Calculated properties

[r²SCAN+rVV10] trigonal In₃Te₂ (space group P-3m1, no. 164): bulk modulus = 28 GPa
[DFT-r2SCAN] orthorhombic Sr₃Nb₂O₇ (space group Cmcm, no. 63): bulk modulus = 155 GPa
[DFT-r2SCAN] Sc3InO (space group Pm-3m): bulk modulus = 106 GPa
[r²SCAN+U] orthorhombic Ni₃O₂(BO₃) (space group Pbam, no. 55): bulk modulus = 192 GPa
[DFT-r2SCAN] hexagonal RaCa₂Y₆O₁₂ (space group P-6, no. 174): bulk modulus = 128 GPa
[r²SCAN+rVV10] ZnAl2Se2S2 (space group C2): bulk modulus = 51 GPa
[DFT-r2SCAN] orthorhombic NiRh₂Te₂ (space group Ibam, no. 72): bulk modulus = 139 GPa
[r²SCAN+U] monoclinic CaMnSi₂O₆ (space group C2/c, no. 15): bulk modulus = 107 GPa [expt.: bulk modulus 97.3 GPa (single crystal, high-pressure single-crystal X-ray diffraction)]
[DFT-r2SCAN] Ho3IrB7 (space group Cmcm): bulk modulus = 187 GPa
[DFT-r2SCAN] Sr2Al3Ge (space group P-6m2): bulk modulus = 46 GPa
[r²SCAN+U] tetragonal Cs₂V₅O₁₃ (space group I4mm, no. 107): bulk modulus = 19 GPa
[r²SCAN+U+rVV10] perovskite TlCrO₃: bulk modulus = 203 GPa
[r²SCAN+U] CoSn(BO3)2 (space group R-3): bulk modulus = 169 GPa
[DFT-r2SCAN] tetragonal Nb₃Ru₅B₂ (space group P4/mbm, no. 127): bulk modulus = 288 GPa
[DFT-r2SCAN] YPtGa5 (space group P4/mmm): bulk modulus = 93 GPa
[r²SCAN+U] triclinic CaV₁₃O₁₈ (space group P1, no. 1): bulk modulus = 130 GPa
[DFT-r2SCAN] orthorhombic K₂Zr₂O₅ (space group Pnna, no. 52): bulk modulus = 89 GPa
[DFT-r2SCAN] GdIrSi3 (space group I4mm): bulk modulus = 137 GPa
[r²SCAN+U] rhombohedral KNiAsO₄ (space group R-3, no. 148): bulk modulus = 69 GPa
[r²SCAN+rVV10] monoclinic CsCu₃TiSe₄ (space group P2, no. 3): bulk modulus = 25 GPa
[DFT-r2SCAN] LiCoN (space group Pnma): bulk modulus = 68 GPa
[DFT-r2SCAN] SrRhF6 (space group P-1): bulk modulus = 52 GPa
[DFT-r2SCAN] trigonal Mn₆Co₅Ge (space group P3m1, no. 156): bulk modulus = 155 GPa
[DFT-r2SCAN] orthorhombic Ca₃Ni₃Al (space group Cmcm, no. 63): bulk modulus = 60 GPa
[DFT-r2SCAN] tetragonal SrCuSeF (space group P4/nmm, no. 129): bulk modulus = 66 GPa
[r²SCAN+U] triclinic Cu₂Zn₃Sb₄O₁₆ (space group P1, no. 1): bulk modulus = 66 GPa
[DFT-r2SCAN] tetragonal La₅IrS₄ (space group I4/m, no. 87): bulk modulus = 73 GPa
[r²SCAN+rVV10] monoclinic Cu₂CdGeTe₂Se₂ (space group C2, no. 5): bulk modulus = 60 GPa
[r²SCAN+rVV10] NaBeAs (space group P63/mmc): bulk modulus = 49 GPa
[DFT-r2SCAN] Rh3Te8 (space group R-3): bulk modulus = 66 GPa
[r²SCAN+rVV10] MgZnSi2P4 (space group I-4): bulk modulus = 88 GPa
[DFT-r2SCAN] GdCu2In (space group Fm-3m): bulk modulus = 92 GPa